trigonal GaAl5P2As4 (space group P3m1), point defect Ga_Al[0] (site 4 of 5), 48-atom cell
functional: HSE06 hybrid DFT
calculated largest energy gap near the Fermi level: 2.016 eV
calculated energy gap between occupied and unoccupied states: 2.016 eV

Ag2AlGaTe4 (space group I-4), Ge substituting for Al, 1 in 4
functional: r2SCAN meta-GGA
calculated largest energy gap near the Fermi level: 0.389 eV
calculated energy gap between occupied and unoccupied states: 0.000 eV

monoclinic Zn3BPO7 (space group Cm)
functional: r2SCAN meta-GGA
calculated largest energy gap near the Fermi level: 3.949 eV
calculated energy gap between occupied and unoccupied states: 3.949 eV

Ba3W2O9 (space group R-3c), Mg substituting for W, 1 in 4
functional: HSE06 hybrid DFT
calculated largest energy gap near the Fermi level: 2.246 eV
calculated energy gap between occupied and unoccupied states: 1.114 eV
total magnetic moment per cell: 4 Bohr magnetons
maximum atom-resolved spin moment: 0.835 Bohr magnetons

Al8PAs5Sb2 (space group Cm)
functional: AM05
calculated largest energy gap near the Fermi level: 0.882 eV
calculated energy gap between occupied and unoccupied states: 0.882 eV

SnPtS4 (space group P3m1), neutral S-on-Pt antisite, 24-atom cell
functional: PBE0@PBE
remark: doubtful
calculated largest energy gap near the Fermi level: 1.356 eV
calculated energy gap between occupied and unoccupied states: 1.356 eV

chalcopyrite CuAlTe2
functional: r2SCAN meta-GGA
calculated largest energy gap near the Fermi level: 1.663 eV
calculated energy gap between occupied and unoccupied states: 1.663 eV
experimental value: band gap = 2.06 eV

Cu4Ga3AlO8 (space group P2/m)
functional: HSE06 hybrid DFT
calculated largest energy gap near the Fermi level: 2.721 eV
calculated energy gap between occupied and unoccupied states: 2.721 eV

tetragonal ordered Mg0.5Hg0.5Te (space group I-42d)
functional: DFT (PBEsol)
calculated largest energy gap near the Fermi level: 0.780 eV
calculated energy gap between occupied and unoccupied states: 0.780 eV

monoclinic Mg3Cd5S6Se2 (space group Cm), point defect Li_i[0], 32-atom cell
functional: HSE06 hybrid DFT
calculated largest energy gap near the Fermi level: 2.282 eV
calculated energy gap between occupied and unoccupied states: 0.000 eV

trigonal LiBaInCl6 (space group P312), point defect H_i[0], 27-atom cell
functional: DD-PBE0
calculated largest energy gap near the Fermi level: 3.304 eV
calculated energy gap between occupied and unoccupied states: 2.623 eV
total magnetic moment per cell: 1 Bohr magnetons
maximum atom-resolved spin moment: 0.372 Bohr magnetons

Mg2Zn3S4Se (space group I-4m2), P substituting for S (next to 4 Zn), 1 in 12
functional: HSE06 hybrid DFT
calculated largest energy gap near the Fermi level: 2.189 eV
calculated energy gap between occupied and unoccupied states: 0.748 eV
total magnetic moment per cell: 1 Bohr magnetons
maximum atom-resolved spin moment: 0.384 Bohr magnetons

BiIn2SbTe6, two-dimensional crystal
functional: HSE06 hybrid DFT
calculated largest energy gap near the Fermi level: 0.705 eV
calculated energy gap between occupied and unoccupied states: 0.705 eV

rhombohedral Sc3InO6 (space group R-3), point defect Pb_Sc (site 1 of 2), 1 in 12
functional: TASK
calculated largest energy gap near the Fermi level: 2.719 eV
calculated energy gap between occupied and unoccupied states: 0.511 eV

tavorite LiPVO4F
functional: HISS
remark: doubtful
calculated largest energy gap near the Fermi level: 4.604 eV

Cs4HCl2Br (space group P2/m), Rb substituting for Cs (next to 2 Br, 3 Cl and 1 H), 1 in 16
functional: HSE06 hybrid DFT
calculated largest energy gap near the Fermi level: 4.228 eV
calculated energy gap between occupied and unoccupied states: 4.228 eV